Formula	Space group	Case	Method	Remark	Result	experimental value
ordered Hf₀.₅Zr₀.₅S₂	C2/m, #12	+1% (100) biaxial strain	PET-OMat-S+D3(BJ) (machine-learned potential)	-	volume 22.0 Å³ per atom	-
CoGe₂O₆Tl₂	C222₁, #20	-	DFT-r2SCAN	-	largest spin moment on one atom 2.650 μB	-
anti-Ruddlesden-Popper Ca₄OSb₂	-	-2% (001) biaxial strain	PET-OMat-S (machine-learned potential)	-	volume 25.3 Å³ per atom	unstrained Ca4OSb2 (I4/mmm): volume = 25.53 Å³/atom (diffraction)
AlGa₂In₂N₅	Imm2, #44	-	GFN1-xTB (tight binding)	without LO-TO splitting	top optical phonon 504 cm⁻¹	-